- Ru4Ca4BC3 in I4mm, no. 107: PET-MAD-S 1.6 (machine-learned potential) incompressibility 66 GPa
- barium tin bismuth oxide (Ba2SnBiO6) in Fm-3m, no. 225, point defect Zr(Sn), 1-in-4 replacement: PET-OMat-S (machine-learned potential) substitutional energy -5.38 eV
- magnesium tin fluoride (MgSnF6) in R-3, no. 148, point defect Sb(Sn), 1-in-4 replacement: r2SCAN substitutional energy 2.53 eV
- chromium cobalt arsenide (CrCo5As) in P4/mmm, no. 123, point defect Ni(Co) (12-fold site), 1-in-20 replacement: TM (remark: doubtful) DOS within ~0.4 eV of EF 0.961 states/eV per atom, electron spin polarization in an energy window around EF -48.30 %, net magnetic moment of the simulation cell (spin only) 6.011 Bohr magnetons, largest on-site spin moment 1.225 Bohr magnetons
- Rb2B2Se7 in P-1, no. 2, point defect C(B), 1-in-8 replacement: MACE-MPA-0 (machine-learned potential) substitutional energy 2.74 eV
- La3AgSnS7 in P63: HSE06 lattice parameter along the a axis 10.46 Å, lattice constant c 6.036 Å [measured: a = 10.378, c = 5.99 Å (hexagonal)]
- WSTe, neutral point defect v(S) in a sheet, periodic cell with 36 atoms: HSE06 thickness t measured between outermost atomic centres 3.693 Å, average outward breathing displacement of the defect's nearest neighbours -0.045 Å, largest displacement of a host atom 0.136 Å
- Hf2Ti5N7 in R-3m: PET-MAD-S 1.6 (machine-learned potential) G_Hill 148.3 GPa, Young's modulus (Voigt–Reuss–Hill average) 370.5 GPa, second-order elastic constant C11 429.0 GPa, second-order elastic constant C12 134.1 GPa, second-order elastic constant C13 172.6 GPa, second-order elastic constant C33 399.0 GPa
- ordered Hf0.5Zr0.5Ir2Zn in P4/mmm, no. 123, point defect Ti(Zr), 1-in-4 replacement: HSE12s (remark: doubtful) DOS within ~0.4 eV of EF 0.091 states/eV per atom
- rhombohedral Bi2Se3 in R-3m, no. 166, point defect Ti(Bi), 1-in-14 replacement: RS-DDH (remark: doubtful: the run may have ended in a false, metastable or unconverged electronic or spin state) calculated energy gap between occupied and unoccupied states 0.336 eV, largest on-site spin moment 0.036 Bohr magnetons
- LaOH in F-43m, no. 216: r2SCAN+rVV10 volume per atom 15.1 Å³ per atom
- Sr2Pt3AuSi4 in P-4m2, neutral Au vacancy, 40-atom cell, from the pure elements: HSE06 (remark: doubtful: it includes the strain energy of another functional's geometry) formation energy E_f 1.14 eV
- Pb3TeO4I2 in C2, no. 5, neutral point defect I(Pb) (site 2 of 3), periodic cell with 30 atoms: LDA (remark: doubtful: the moment doesn't fit the electron count, so bands are partly filled on this k-mesh) net magnetic moment of the simulation cell (spin only) 0.664 Bohr magnetons, largest on-site spin moment 0.147 Bohr magnetons
- Fe2Rh2Pt5 in Fmmm: r2SCAN-L DOS within ~0.2 eV of EF 0.868 states/eV per atom, electron spin polarization in an energy window around EF -5.57 %, largest on-site spin moment 3.219 Bohr magnetons
- Al6Sc6SiN11 in Cm, no. 8: PBEsol lattice parameter along the a axis 10.55 Å, b lattice parameter 6.314 Å, lattice constant c 9.195 Å
- zirconium sulfide (Zr2S3) in R-3, no. 148, point defect Sc(Zr) (site 2 of 3), 1-in-16 replacement: r2SCAN substitutional energy -0.85 eV
- intermetallic Pt11Al5 in P2/m, no. 10, neutral point defect v(Pt) (site 5 of 7), periodic cell with 32 atoms: r2SCAN average outward breathing displacement of the defect's nearest neighbours -0.056 Å, largest displacement of a host atom 0.180 Å
- cesium rubidium chromium selenide (Cs2RbCr3Se6) in Cm, no. 8: r2SCAN (remark: doubtful) average electron effective mass 0.50 m_0
- lithium copper oxide (Li5CuO4) in C2/m, no. 12, neutral point defect v(Cu), periodic cell with 40 atoms: HISS calculated energy gap between occupied and unoccupied states 1.343 eV, net magnetic moment of the simulation cell (spin only) 3 Bohr magnetons, largest on-site spin moment 0.669 Bohr magnetons
- TaWMo2Se8 in Imm2: SCAN+rVV10 DOS within ~0.4 eV of EF 0.252 states/eV per atom
- Ag2V3S6Se in P-62m: SevenNet-0 (machine-learned potential) ΔEf -0.64 eV per atom
- magnesium beryllium cadmium sulfide (Mg2BeCdS4) in R3m, no. 160, point defect In(Cd) (site 1 of 2), 1-in-6 replacement: r2SCAN+rVV10 net magnetic moment of the simulation cell (spin only) 1 Bohr magnetons, largest on-site spin moment 0.228 Bohr magnetons
- intermetallic Pd2Au3In8(100) in Cmmm, no. 65, 9.2 Å thick film: PBEsol work function Φ 4.15 eV
- gold indium tin antimonide (Au4In3SnSb4) in Cm, no. 8, point defect Ga(In) (next to 4 Au, 3 Sb and 3 Sn), 1-in-9 replacement: PBEsol DOS within ~0.4 eV of EF 0.363 states/eV per atom
- ordered Hf0.5Zr0.5S0.5Se1.5, 2D slab: HSE06 E_vac − E_VBM 6.34 eV
- cubic BAs in F-43m, Pd substituting for B, 1 in 27: HSE12s calculated largest Eg near the Fermi energy 0.313 eV, calculated energy gap between occupied and unoccupied states 0.000 eV [measured: undoped BAs (cubic, F-43m): band gap = 1.81 eV]
- neptunium palladium germanide (NpPd2Ge2) in I4/mmm, no. 139: HISS DOS within ~0.2 eV of EF 0.480 states/eV per atom, electron spin polarization in an energy window around EF -17.87 %, largest on-site spin moment 3.848 Bohr magnetons
- YAuBi2 in P4/mmm, neutral Y vacancy, 32-atom cell: LDA DOS within ~0.4 eV of EF 0.515 states/eV per atom
- ordered Sn1.5Si1.5N4 in Pm, no. 6: r2SCAN average electron effective mass 0.31 m_0
- ordered Mg0.25Zn0.75S0.25Se0.75(010) in Cm, no. 8, 4.0 Å thick film: LDA electron affinity 3.41 eV
- antifluorite K2O: PBEsol volume per atom 21.2 Å³ per atom [measured: volume = 22.22 Å³/atom (diffraction)]
- ordered Hg0.5Zn0.5S0.5Se0.5(010) in Pm, no. 6, 6.0 Å thick film: HSE06 nearest-neighbor distance averaged over all atoms 2.384 Å, film thickness (nucleus to nucleus) 4.332 Å, smallest interatomic separation 2.268 Å